Computed values

Compound & Space group & System & Method & Remark & Result & measured \\
\hline
TaN & - & (10-10) film, about 7 Å thick & LDA & - & average DOS within approximately ±0.2 eV of the Fermi level 0.378 states/eV per atom & - \\
ordered In$_{0.4}$Ga$_{0.4}$Al$_{0.2}$P & Cm & - & PET-OMat-S (machine-learned potential) & without LO-TO splitting & highest phonon wavenumber at q = 0 (without LO–TO splitting) 408 cm⁻¹ & - \\
TeO$_3$ & Pnma & - & HSE06@PBE & - & computed band gap 2.42 eV & TeO3 (VF3-type rhombohedral (phase I, beta-TeO3), R-3c): band gap 3.25 eV (powder) \\
Co-Pt-Al compound CoPtAl$_2$ & Pmc2$_1$ & (010) face, slab thickness = 20.6 Å & PBE & - & WF 4.87 eV & - \\
Ti-Cd compound TiCd & P4/nmm & (100) face, slab thickness = 5.7 Å & PBEsol & - & average DOS within approximately ±0.2 eV of the Fermi level 1.225 states/eV per atom & - \\
FeTi$_2$S$_4$ (iron titanium sulfide) & C2/m & (001) face, slab thickness = 15.0 Å & PET-OMat-S (machine-learned potential) & - & specific surface energy 1.51 J m-2 & - \\
AuCu2Sn & Amm2 & neutral Au vacancy, 32-atom cell, from the pure elements & PBE & - & ΔE$_f$ 0.21 eV & - \\
Ca$_2$ZnN$_2$ (calcium zinc nitride) & I4/mmm & - & PBE & doubtful & ε$_∞$ (isotropic average) 6.315; n$_{avg}$ (long-wavelength limit, mean over directions) 2.513 & - \\
Al$_2$O$_3$ (aluminum oxide) & R3m & - & AM05 & - & computed largest E$_g$ near the Fermi energy 3.927 eV; computed energy gap between occupied and unoccupied states 3.927 eV & Al2O3 (phase not stated): band gap 8.7 eV (approximate value) \\
zinc-blende BP & F-43m & - & PBE+D3(BJ) & doubtful: it includes the strain energy of another functional's geometry & formation enthalpy -0.46 eV/atom & formation enthalpy -29 kcal/mol (cubic, 295 K, from violet phosphorus) \\
WC-type MoN(11$\bar{2}$0) slab & - & slab thickness = 10.0 Å & PBEsol & - & average DOS within approximately ±0.2 eV of the Fermi level 0.541 states/eV per atom & - \\
HfZr$_2$N$_3$ (hafnium zirconium nitride) & Immm & (001) face, slab thickness = 9.6 Å & PBE & - & average DOS within approximately ±0.2 eV of the Fermi level 0.354 states/eV per atom & - \\
BaSnS$_2$ (barium tin sulfide) & P2$_1$/c & (010) face, slab thickness = 12.5 Å & PBE & - & electron affinity (EA) 2.06 eV & - \\
Ta2NbWAl12 & Pmmm & Zn substituting for Al (site 1 of 6), 1 in 24 & PBEsol & - & average DOS within approximately ±0.4 eV of the Fermi level 0.190 states/eV per atom & - \\
Cd3SeTe2 & P3m1 & - & bond-order (force field) & - & V/N 31.7 Å3/atom & - \\
La2Ni2In & P4/mbm & (100) surface, 7.5 Å film & r2SCAN & - & average DOS within approximately ±0.2 eV of the Fermi level 0.714 states/eV per atom & - \\
Mg3Zn5O8 & Amm2 & neutral Zn vacancy (site 1 of 3), 32-atom cell, from the pure elements & MACE-MPA-0 (machine-learned potential) & - & ΔE$_f$ 4.50 eV & - \\
hawleyite (CdS) & - & - & PBEsol & - & conduction-band effective mass 0.11 m_e & CdS (P63mc): electron mass 0.2 m_e (at Γ) \\
Mg3SnSe4 & Pm-3m & - & LDA & doubtful: it includes the strain energy of another functional's geometry & ΔE$_{mix}$ vs. Fm$\bar{3}$m SnSe and Fm$\bar{3}$m MgSe 69.83 meV/atom & - \\
beta-Ga2O3 & C2/m & (001) surface, 22.6 Å film & LDA & - & IP 7.16 eV & - \\
ordered Mg$_{0.75}$Cd$_{0.25}$ & - & (111) film, ~13 Å thick & PBEsol & - & unit cell dimension a 6.227 Å; average nearest-neighbour interatomic distance 3.103 Å; thickness between the outermost atoms 10.32 Å & - \\
VAu4 & I4/m & (110) surface, 9.1 Å film & PBEsol & - & WF 4.99 eV & - \\
Ni-Cu compound NiCu$_2$ & Immm & (010) face, slab thickness = 3.5 Å & PBEsol & - & average DOS within approximately ±0.2 eV of the Fermi level 1.039 states/eV per atom & - \\
ordered Mg$_{0.5}$Zn$_{0.5}$Al$_2$Se$_4$ & F$\bar{4}$3m & - & PBE & - & B$_0$ 62 GPa & - \\